Zn3AlSb3 [P-6m2]
functional: r2SCAN+rVV10
atomic volume: 25 Å^3/atom

NiBi2SrSe5 [#62]
functional: r²SCAN
atomic volume: 26 Å^3/atom

AlCuYP [#115]
functional: r2SCAN+rVV10
atomic volume: 18 Å^3/atom

VSrO3 [#194]
functional: r²SCAN
atomic volume: 12 Å^3/atom
measured: VSrO3 (Pm-3m): volume = 11.35 Å³/atom (diffraction)